Calculated properties

At the HSE06 level, orthorhombic tridymite (SiO2) [C2221] shows a calculated band gap of 7.38 eV. As measured, SiO2 (amorphous) has a band gap of 8.9 eV (approximate).
According to BEEF-vdW, Al$_4$ZrTiO$_{10}$ (aluminum zirconium titanium oxide) [Amm2] has a hole mass (harmonic mean over directions) of 1.115 m_e.
According to r2SCAN, K$_2$CdThTe$_4$ (potassium cadmium thorium telluride) [P2/m] has a mean distance from the K site to its 6 nearest neighbours of 3.540 Å.
At the AM05 level, TiZn$_2$Si (titanium zinc silicide) [P4/mmm] shows a volume of 13.8 Å³/atom.
According to vdW-DF3-opt1, CdPb3Se2STe [Cm] has a hole mass (harmonic mean over directions) of 0.377 m_e.
At the r2SCAN level, Ta$_3$Li$_2$ intermetallic [I4/mmm] shows a density of states within about 0.4 eV of the Fermi level of 0.709 states/eV per atom.
At the PBEsol level, ScInN2 [C2/m] shows an elastic Debye temperature of 606.7 K.
According to PBEsol, In$_4$P$_2$AsSb [P3m1] (at 1 GPa) (remark: without LO-TO splitting) has a highest zone-center phonon of 317 cm-1.
According to r²SCAN+rVV10, SnGe$_3$Se$_3$Te [Pm] (biaxial ε$_∥$ = -0.8%, (001) plane) has a volume of 25.6 Å³/atom.
According to HSE06, Cd$_2$AlBiO$_6$ (cadmium aluminum bismuth oxide) [R3] has a formation energy of -1.48 eV/atom.
At the r2SCAN level, rhombohedral Al$_4$C$_3$ (under +5.4% shear between [0001] and [11$\bar{2}$0]) shows a lowest optical phonon at the zone centre (negative if imaginary) of 171.7 cm⁻¹, a mean electronic relative permittivity of 7.294 and a long-wavelength refractive index (mean over directions) of 2.701. As measured, unstrained Al4C3 (hexagonal, R-3m) has a refractive index of 2.7 (at 589 nm).
According to MACE-MPA-0 (machine-learned potential), Mg$_2$Sb$_2$O$_7$ [C2/m] has a shear modulus (Hill average) of 36.06 GPa, a Young's modulus (Hill average) of 94.60 GPa, a Poisson's ratio (Hill average) of 0.312, a longitudinal speed of sound in a polycrystal of 5.527 km/s, a transverse speed of sound in a polycrystal of 2.891 km/s and an elastic Debye temperature of 398.2 K.
At the CHGNet 0.3.0 (machine-learned potential) level, VPt3 [Pm-3m] (-3% uniaxial strain along [001]) shows a lowest optical phonon at the zone centre (negative if imaginary) of 43.08 cm⁻¹.
At the rVV10 level, BaBi$_2$Te$_4$ (barium bismuth telluride) [R$\bar{3}$m] shows a hole mass (harmonic mean over directions) of 0.248 m_e, a shear modulus (Hill average) of 17.99 GPa, a Young's modulus (Hill average) of 45.75 GPa, an elastic constant C11 of 59.83 GPa and an elastic constant C12 of 17.35 GPa.
According to optB88-vdW, CsRbMgSe$_2$ (cesium rubidium magnesium selenide) [I$\bar{4}$m2] has an electron effective mass of 0.23 m_e.
According to DSH, PoAlGaS$_4$ [I$\bar{4}$] has a calculated band gap of 2.89 eV.
According to PET-OMAD-S (machine-learned potential), Mg$_5$ZnS$_2$Te$_4$ [P3m1] has an elastic constant C44 of 11.26 GPa, a Poisson's ratio (Hill average) of 0.346, a longitudinal speed of sound in a polycrystal of 4.061 km/s, a transverse speed of sound in a polycrystal of 1.971 km/s and an elastic Debye temperature of 215.6 K.
At the SevenNet-l3i5 (machine-learned potential) level, PdAu$_4$Sn intermetallic [C2/m] (+2.25% biaxial strain in (010), no Poisson relaxation) shows a lowest optical phonon at the zone centre (negative if imaginary) of 20.33 cm⁻¹.
At the r²SCAN+D3(BJ) level, 1T-PtS$_2$ (under +1.12% shear between [1$\bar{1}$00] and [0001]) shows a calculated smallest direct gap of 1.014 eV.
According to LDA, MgCd$_3$S$_2$Te$_2$ [Fmm2] has an electron effective mass of 0.10 m_e.
At the r2SCAN level, Cd$_4$HgS$_4$Te [Imm2] (biaxial ε$_∥$ = +1%, (001) plane) shows a volume of 27.4 Å³/atom.
According to r2SCAN, TiCuAl$_2$ intermetallic [P4/mmm] has a density of 4.754 g/cm³, a mean distance to the nearest neighbour of 2.714 Å, a lattice constant a of 3.924 Å, a lattice constant c of 3.751 Å and a mean distance from the Ti site to its 12 nearest neighbours of 2.735 Å.
According to PET-OMAD-S+D3(BJ) (machine-learned potential), Zn$_5$Se$_4$Te [I$\bar{4}$m2] (biaxial ε$_∥$ = -2%, (100) plane) has an energy relative to the unstrained cell of 6.568 meV/atom and a mean in-plane stress, positive in tension of -2.337 GPa.
According to r2SCAN, LaY3Pd4O10 [Pm] (-1.2% biaxial strain in the (001) plane) has a lowest optical phonon at the zone centre (negative if imaginary) of 99.75 cm⁻¹, a mean electronic relative permittivity of 6.512 and a long-wavelength refractive index (mean over directions) of 2.552.
According to HSE06, Mg$_2$Zn$_3$Se$_4$Te [R3m] (under uniaxial strain of -2.4% in the [1$\bar{1}$00] direction) has a calculated smallest direct gap of 1.396 eV, an energy relative to the unstrained cell of 2.864 meV/atom and a uniaxial stress, positive in tension of -1.466 GPa.
At the rVV10 level, Hf$_3$TiSe$_5$Te$_3$ [P3m1] shows a calculated band gap of 0.00 eV.
According to evGW@r²SCAN, wolframite-type GaTaO$_4$ (biaxial ε$_∥$ = +1.2%, (001) plane) has a calculated band gap of 5.99 eV. Measurements on unstrained GaTaO4 (P2/c) find a band gap of 4.61 eV (powder, diffuse reflectance).
At the HSE03+SOC level, PtZn$_3$ intermetallic [I4/mmm] shows a calculated band gap of 0.00 eV.
According to PBEsol, Cs$_2$LuAgBr$_6$ (cesium lutetium silver bromide) [Fm$\bar{3}$m] has a calculated smallest direct gap of 3.371 eV.
At the r2SCAN level, MgCdTe$_2$ (magnesium cadmium telluride) [P$\bar{4}$m2] (at 1.5 GPa) (remark: doubtful: two programs disagree under PBEsol) shows a mean lattice thermal conductivity at 300 K of 5.199 W/(m K), a lattice thermal conductivity across the c axis at 300 K of 5.320 W/(m K) and a mean lattice thermal conductivity at 300 K with a single isotope of each element of 5.311 W/(m K).
At the PBEsol level, Cu1 K4 Rb1 Sb2 [R-3m, #166] (remark: without LO-TO splitting) shows a highest zone-center phonon of 241 cm-1.
At the rVV10 level, MoOBr$_4$ [P1] shows a highest zone-centre vibration of the computed cell of 893.7 cm⁻¹.